DFT results

[r²SCAN] In2AlP3 (Cc, No. 9): lattice constant a = 12.18 Å, lattice constant b = 7.030 Å, lattice constant c = 7.796 Å, density = 4.068 g/cm³, mean distance to the nearest neighbour = 2.425 Å, β of the conventional cell = 121.2 °
[GGA-PBEsol] MgCoO2 (R-3m, No. 166): lattice constant a = 2.940 Å, lattice constant c = 14.68 Å
[GGA-PBEsol] Zr2CSe (R-3m, No. 166): lattice constant a = 3.453 Å, lattice constant c = 18.78 Å
[GGA-PBE] CGe2Si5 (R3m, No. 160), arsenic incorporated on the germanium sublattice (site 2 of 2), 1 of 8 replaced: lattice constant a = 3.757 Å, lattice constant c = 36.88 Å, mean distance from the doped site to its 4 nearest neighbours = 2.423 Å, change in volume per atom = 0.239 %
[GGA-PBEsol] GaAlNAs (P3m1, No. 156), sulfur incorporated on the arsenic sublattice, with 11.1% sulfur: lattice constant a = 3.526 Å, lattice constant c = 5.948 Å, mean distance from the doped site to its 4 nearest neighbours = 2.350 Å, change in volume per atom = -0.265 %
[GGA-PBEsol] titanium(IV) oxide-II: lattice constant a = 4.545 Å, lattice constant b = 5.500 Å, lattice constant c = 4.891 Å; vs observed: a = 4.531, b = 5.501, c = 4.906 Å (powder, on the paper's own axes)
[LDA] CdGeBi2 (P-4m2, No. 115), tin incorporated on the bismuth sublattice, with 6.25% tin: lattice constant a = 4.285 Å, lattice constant c = 5.771 Å, mean distance from the doped site to its 4 nearest neighbours = 2.975 Å, change in volume per atom = -0.609 %
[GGA-PBE] AlSc2N3 (Immm, No. 71), carbon incorporated on the nitrogen sublattice (site 2 of 2), with 16.7% carbon: lattice constant a = 3.107 Å, lattice constant b = 4.479 Å, lattice constant c = 9.321 Å, mean distance from the doped site to its 6 nearest neighbours = 2.214 Å, change in volume per atom = 1.927 %
[GGA-PBEsol] titanium orthosilicate (TiSiO4) (P2/c, No. 13): lattice constant a = 5.159 Å, lattice constant b = 5.176 Å, lattice constant c = 5.126 Å, density = 3.905 g/cm³, mean distance to the nearest neighbour = 1.812 Å, β of the conventional cell = 119.6 °
[GGA-PBEsol] CaNi2P2 (I4/mmm, No. 139): lattice constant a = 3.865 Å, lattice constant c = 9.257 Å; vs observed: a = 3.916, c = 9.363 Å
[GGA-PBEsol] IrPtGeSi (Pmc2_1, No. 26): lattice constant a = 3.617 Å, lattice constant b = 6.083 Å, lattice constant c = 5.493 Å
[GGA-PBEsol] ScIn2AlN4, (010) film, approximately 8 Å thick, indexed in the unit cell of the ordered structure: lattice constant a = 5.894 Å, lattice constant b = 10.93 Å, mean distance to the nearest neighbour = 1.968 Å, height between the outermost atoms = 7.111 Å
[LDA] ZrTiO4 (P21): lattice constant a = 4.904 Å, lattice constant b = 5.025 Å, lattice constant c = 5.064 Å, density = 5.475 g/cm³, mean distance to the nearest neighbour = 1.974 Å, β of the conventional cell = 99.16 °; vs observed: ZrTiO4 (orthorhombic, Pbcn): density 5.15 g/cm³ (theoretical density from unit cell)
[r²SCAN] SnSi3 (R-3m, No. 166), indium incorporated on the tin sublattice, 1 of 8 replaced: lattice constant a = 4.030 Å, lattice constant c = 40.08 Å, mean distance from the doped site to its 4 nearest neighbours = 2.544 Å, change in volume per atom = -0.199 %
[GGA-PBE] GeSi5 (I-4m2): lattice constant a = 3.904 Å, lattice constant c = 16.55 Å
[GGA-PBEsol] Mo4GaS8 (F-43m, No. 216): lattice constant a = 9.665 Å, density = 5.223 g/cm³, mean distance to the nearest neighbour = 2.315 Å, shortest distance between two atoms = 2.280 Å; vs observed: a = 9.74 Å (diffraction)